Task: estimate the MACE-MPA-0 (machine-learned potential) result for trigonal Mo₂W₂ZrC₅ [P3m1, No. 156].
Answer: VRH shear modulus G 145.6 GPa, E_VRH 385.5 GPa, stiffness matrix element C11 590.8 GPa, stiffness matrix element C12 238.3 GPa, stiffness matrix element C13 241.8 GPa and stiffness matrix element C33 652.1 GPa

Task: estimate the PET-OMAD-S (machine-learned potential) result for GaAl2NP2 [P3m1] (-1% biaxial strain in the (0001) plane).
Answer: energy relative to the unstrained structure 2.094 meV atom⁻¹ and average in-plane stress (σxx + σyy)/2 (tensile > 0) -2.026 GPa

Task: estimate the DFT (PBEsol) result for trigonal MgSiN₂ (magnesium silicon nitride) [P3m1, No. 156].
Answer: VRH shear modulus G 82.43 GPa, E_VRH 210.8 GPa, stiffness matrix element C11 297.9 GPa, stiffness matrix element C12 110.7 GPa and stiffness matrix element C13 71.66 GPa
In the lab, MgSiN2 (Pna21) shows a shear modulus of 113 GPa (powder) and a Young's modulus of 281 GPa (powder).

Task: estimate the DFT (LDA) result for monoclinic ScGa₂AsS₃ [Cm, No. 8].
Answer: mean atomic volume 23.2 Å³/atom